C4Si3Ti (#156) | HSE | theoretical band gap Eg 1.7 eV
AgTaS3 (Pnma) | HSE06@PBE | theoretical band gap Eg 1.4 eV
F2Sn (#92) | RPBE | theoretical band gap Eg 3.4 eV
Hf3S4Se2 (C2/m), sheet, 2 layers | PBE0@PBE | theoretical band gap Eg 2.2 eV
Li6AgZn (R-3m), (10-10) surface, 6.5 Å film | r²SCAN | theoretical band gap Eg 0.0 eV
ordered Cd0.5Hg0.5Se0.5Te0.5 (#156) | HSEsol | theoretical band gap Eg 0.2 eV
α-SnSe (Pnma), sheet, 3 layers | r²SCAN+rVV10 | theoretical band gap Eg 1.0 eV [experimental value: SnSe (alpha phase, Pnma): band gap 1.4 eV (few layers, film, 6 layers, 4.2 K, scanning tunneling spectroscopy)]
GePb3Se4, nanosheet | HSE06@PBE | theoretical band gap Eg 1.7 eV
MoNi2Pt2Ti (#8) | GGA-PBEsol | theoretical band gap Eg 0.0 eV
ordered LiTa0.5Nb0.5O3 (#146) | HSE06@PBE | theoretical band gap Eg 6.0 eV
GeSi2 (#12) | GGA-PBE | theoretical band gap Eg 0.5 eV
CMoV(100) surface (#119), 8.3 Å thin film | GGA-PBEsol | theoretical band gap Eg 0.0 eV [experimental value: bulk CMoV (hexagonal): band gap 0 eV (a metal, no gap)]
MgCd2Zn3O6 (C2) | PBE+D3(BJ) | theoretical band gap Eg 0.7 eV
AlCNbTi(11-20) surface (#164), 4.6 Å thin film | r²SCAN | theoretical band gap Eg 0.0 eV
MgZnO2 (P4/mmm), (110) surface, 4.3 Å film | GGA-PBE | theoretical band gap Eg 1.2 eV [experimental value: Mg0.5Zn0.5O (alloy): band gap 4.5 eV (film, metastable solid solution)]
hexagonal-diamond Ge (#194) | r²SCAN (remark: doubtful: so small a gap may close between the k-points) | theoretical band gap Eg 0.1 eV
HfSSe (#8) | HSE | theoretical band gap Eg 1.3 eV
Zr3TiCo4Sb4 (P-43m) | r²SCAN | theoretical band gap Eg 1.1 eV
Mg2S3Sn(010) surface (#71), 8.2 Å thin film | HSE | theoretical band gap Eg 1.6 eV
CGeSi4Sn2 (#8) | GGA-PBEsol | theoretical band gap Eg 0.0 eV
ordered PbTe0.5S0.5 (#166) | DFT-LDA | theoretical band gap Eg 0.5 eV
CdI2-type O2Pt, nanosheet, 4 layers thick | LDA (VWN) | theoretical band gap Eg 1.3 eV [experimental value: O2Pt (P-3m1): band gap 1.3 eV (film, optical)]
ordered GaP0.5Sb0.5(11-20) surface (#160), 4.1 Å thin film | vdW-DF | theoretical band gap Eg 1.5 eV
anti-K2NiF4-type Bi2Ca4O | HSE06@PBE | theoretical band gap Eg 1.6 eV
beta-N4Sn3(10-10) surface, 7.6 Å thin film | HSE | theoretical band gap Eg 0.4 eV [experimental value: bulk N4Sn3 (γ, spinel, Fd-3m): band gap 1.6 eV (direct, approximate)]
GaSSbSe2 (#6) | PBE+D3(BJ) | theoretical band gap Eg 0.6 eV
AlAsIn2Sb2(100) surface (#44), 4.4 Å thin film | GGA-PBE | theoretical band gap Eg 1.3 eV
CrF2 (#14) | RPBE | theoretical band gap Eg 0.9 eV
2H-S2Sn (#164), nanosheet, 2 layers thick | r²SCAN+rVV10 | theoretical band gap Eg 1.9 eV [experimental value: S2Sn (P-3m1): band gap 2.27 eV (monolayer)]
AlTi (#187) | GGA-PBE | theoretical band gap Eg 0.0 eV [experimental value: AlTi (phase not stated): band gap 0 eV (metallic, no gap)]
GaInAlN3 (C2/m) | GGA-PBEsol | theoretical band gap Eg 1.4 eV
ordered Zn0.5Hg0.5S0.5Se0.5 (#160) | PBE0@PBE | theoretical band gap Eg 1.9 eV